{"formula": "AlHBr4", "sg": "C2/c", "xc": "r2SCAN+rVV10", "formation energy [eV/atom]": -0.86}
{"formula": "ScAu3Al7", "sg": "R-3c", "xc": "r2SCAN", "formation energy [eV/atom]": -0.50}
{"formula": "SrY2S4", "sg": "Fd-3m", "xc": "r2SCAN+rVV10", "formation energy [eV/atom]": -2.38}
{"formula": "monoclinic EuI2", "xc": "r2SCAN+rVV10", "formation energy [eV/atom]": -1.85, "measured": "formation enthalpy = -574.6 kJ/mol (298 K, Knudsen effusion)"}